We ran HSE06@PBE on wurtzite MgO (space group P6_3mc) (+3.38% [1-100]/[11-20] shear strain) and found that its calculated lowest direct bandgap is 5.069 eV. As measured, unstrained MgO (NaCl type, Fm-3m) has a band gap of 8.0 eV.
When Hf1 S8 Sn2 Zr1 (space group Pm) (-2% (001) biaxial strain) is calculated with PBE+D3(BJ), the orientationally averaged effective hole mass (harmonic average) is 0.589 m0, the energy relative to the unstrained structure is 5.375 meV/atom and the mean in-plane normal stress in the tension-positive convention is -1.958 GPa.
We ran GGA-PBE on Nb1 O4 Ru1 (space group Cmmm) (+2.25% [001]/[010] shear strain) and found that its electronic density of states near the Fermi level (within about 0.2 eV) is 0.561 states/eV per atom, its spin polarization near EF is -45.47 %, its largest atomic spin magnetic moment is 0.816 Bohr magnetons, its energy relative to the unstrained structure is 1.120 meV/atom and its stress in shear is 1.390 GPa.
We ran optB88-vdW on AlB2-type HfB2 and found that its lowest Γ-point phonon frequency excluding acoustic modes (imaginary reported as negative) is 423.9 cm^-1.
When Cd3 S1 Se3 Zn1 (space group Cm) (+3% (001) biaxial strain) is calculated with GGA-PBEsol, the effective mass of electrons is 0.07 m0.
We ran r2SCAN meta-GGA on Fe2 O9 Ta2 Zn2 (space group C2) and found that its magnetization M is 0.53 Bohr magnetons per atom.
When Mo1 O12 W3 (space group Pmm2) is calculated with GGA-PBEsol, the lattice parameter a is 5.303 angstrom, the cell length b is 10.60 angstrom, the lattice parameter c is 3.956 angstrom, the mass per unit volume is 6.267 g/cc, the average nearest-neighbor distance is 1.818 angstrom and the minimum first-shell coordination distance d_min of O is 1.714 angstrom.
When Al3B3N5As (space group Amm2) is calculated with rev-vdW-DF2, the average volume per atom is 11.8 Å³/atom.
When O1 Zn1 (space group F-43m) is calculated with DFT-LDA, the bulk modulus is 158 GPa. As measured, O1 Zn1 (P63mc) has a bulk modulus of 144.7 GPa (optical interferometry).
We ran PET-MAD-S 1.6 (machine-learned potential) on As1 Br1 Cu1 Ga1 (space group I2_12_12_1) and found that its bulk modulus is 45 GPa.
We ran HSE06@PBE on B2NP (space group Amm2) (at 3 GPa) (remark: doubtful: the k-points may have missed a band edge, or a crossing of bands) and found that its calculated band gap Eg is 1.60 eV.
We ran TPSS on Co3 Ni1 Si8 (space group Pmmm) (under uniaxial strain of +4.5% in the [100] direction) and found that its electronic density of states near the Fermi level (within about 0.4 eV) is 0.282 states/eV per atom.
When KLaHf2O6 (space group Amm2) is calculated with HSE06 hybrid DFT, the calculated lowest direct bandgap is 5.397 eV.
When famatinite-type Cu3AsSe4 (+0.75% (100) biaxial strain) is calculated with GGA-PBE, the calculated band gap Eg is 0.00 eV. Experimentally, unstrained Cu3AsSe4 (I-42m) has a band gap of 0.88 eV (298 K).
We ran SevenNet-0 (machine-learned potential) on Cd3 Ga2 O6 (space group R3m) and found that its ΔHf is -1.31 eV atom⁻¹.
When Al2 In1 P3 (space group P3m1) is calculated with GGA-PBEsol, the average volume per atom is 22.0 Å³/atom.
When Cd1 Hg1 S2 (space group P3m1) is calculated with r2SCAN meta-GGA, the average volume per atom is 25.8 Å³/atom.
We ran HSE06@PBE on Al2 As2 In1 Sb1 (space group Cm) and found that its calculated band gap Eg is 1.23 eV.
We ran revPBE+D3 on Cu1 In1 O1 (space group Cmme) and found that its electronic density of states near the Fermi level (within about 0.4 eV) is 0.173 states/eV per atom.
We ran GGA-PBE on Cd2 Ge1 O6 Ti1 (space group R3) (+2% biaxial strain in (0001), no Poisson relaxation) and found that its energy relative to the unstrained structure is 11.24 meV/atom and its mean in-plane normal stress in the tension-positive convention is 7.432 GPa.
When FeNbSe4 (space group P-6m2) (+1.5% uniaxial strain along [11-20]) is calculated with DFT-LDA, the electronic density of states near the Fermi level (within about 0.2 eV) is 0.726 states/eV per atom, the spin polarization near EF is -15.46 % and the largest atomic spin magnetic moment is 1.539 Bohr magnetons.
We ran PET-OMat-S (machine-learned potential) on MnP-type NiSi (space group Pnma) and found that its average volume per atom is 12.1 Å³/atom. Measurements on NiSi (Pnma) find a volume of 12.10 Å³/atom (diffraction).
We ran r2SCAN meta-GGA on Y2Sc2AlInP6 (space group P2/m) and found that its average volume per atom is 20.3 Å³/atom.
We ran PET-OMat-S+D3(BJ) (machine-learned potential) on a sheet of Ge3Si3P4As2 (+1% biaxial strain in its plane) and found that its energy relative to the unstrained structure is 1.870 meV/atom and its mean normal membrane stress (tension positive) is 0.933 N/m.
When MnTe (space group P63/mmc) is calculated with GGA-PBEsol, the largest atomic spin magnetic moment is 3.884 Bohr magnetons. Experimentally, MnTe (NiAs type, P63/mmc) has an ordered moment of 5 μB (for Mn).
We ran DFT-LDA on ZnCd3Te4 (space group P-43m) (-1.2% uniaxial strain along [110]) and found that its energy relative to the unstrained structure is 0.782 meV/atom and its uniaxial normal stress (compression negative) is -0.596 GPa.
When Ge1 Sb2 Te4 (space group I-4m2) is calculated with DFT-LDA, the ΔHf is 0.03 eV atom⁻¹. In experiments on Ge1 Sb2 Te4 (layered tetradymite-like, R-3m), the formation enthalpy is -79.14 kJ/mol (298 K, silver-saturated, extrapolated from 455-505 K, EMF of galvanic cells).
When Al3 Ga2 In1 N6 (space group P3m1) (under uniaxial strain of -2% in the [0001] direction) is calculated with PBE0@PBE, the calculated lowest direct bandgap is 3.228 eV.
We ran PBE+D2 on rhombohedral KNbO3 (space group R3m) and found that its calculated lowest direct bandgap is 3.370 eV.
When Al4 S2 Se1 Te1 (space group P3m1) (under uniaxial strain of +2% in the [11-20] direction) is calculated with PBE+D3(BJ), the average volume per atom is 24.5 Å³/atom.
We ran r2SCAN+rVV10 on Mo3 S6 Se2 Ta1 (space group Pm) (remark: doubtful) and found that its electronic density of states near the Fermi level (within about 0.4 eV) is 0.240 states/eV per atom.
We ran CHGNet 0.3.0 (machine-learned potential) on C1 Hf1 N1 Nb1 (space group R3m) (under uniaxial strain of +3% in the [1-100] direction) and found that its average volume per atom is 11.7 Å³/atom.